First-principles data

[ωB97X] yttrium oxyselenide [No. 164], uniaxially strained by -2% along [11-20]: theoretical E_gap = 7.72 eV
[WC] InAlO3 [No. 160]: theoretical E_gap = 2.16 eV
[r2SCAN+SOC] BeHg3Te3S [No. 160]: theoretical E_gap = 0.45 eV
[GGA-PBEsol] CuAu-type copper indium disulfide, ε_biax = +1% in the (100) plane: theoretical E_gap = 0.00 eV; vs measured: unstrained CuInS2 (chalcopyrite, I-42d): band gap = 1.53 eV
[HSE03] Y3GaSe2 [No. 71], ε_biax = -2% in the (001) plane: theoretical E_gap = 0.00 eV
[evGW0@r2SCAN] lanthanum dititanate [No. 12]: theoretical E_gap = 6.33 eV; vs measured: La2Ti2O7 (layered perovskite, P21): band gap = 4.05 eV (powder, UV-Vis diffuse reflectance)
[DSH] NiPtAg2O4 [No. 10] (remark: doubtful: the k-points may have missed a band edge, or a crossing of bands): theoretical E_gap = 2.22 eV
[GGA-PBEsol] In2Al2N3As [Cmm2], at 4.5 GPa: theoretical E_gap = 0.00 eV
[HISS] Al3GaC2O2 [No. 42], uniaxially strained by -0.8% along [010]: theoretical E_gap = 2.46 eV
[r2SCAN meta-GGA] cadmium(II) sulfate [No. 63]: theoretical E_gap = 3.78 eV
[GGA-PBEsol] Ba2Sr2P2O [No. 139], ε_biax = +1% in the (001) plane: theoretical E_gap = 0.53 eV
[WC] Cd4SO3 [No. 186]: theoretical E_gap = 0.00 eV
[DFT-LDA] RuCuAl2 [No. 67]: theoretical E_gap = 0.00 eV
[HSE06 hybrid DFT] BaPbSe2 [No. 194]: theoretical E_gap = 1.96 eV
[mBJ] SnGeS4 [I-4], +3% biaxial strain in the (100) plane: theoretical E_gap = 3.09 eV
[GW (G0W0 from r2SCAN)] orthorhombic beryllium silicon nitride [No. 33], ε_biax = -0.8% in the (001) plane: theoretical E_gap = 6.91 eV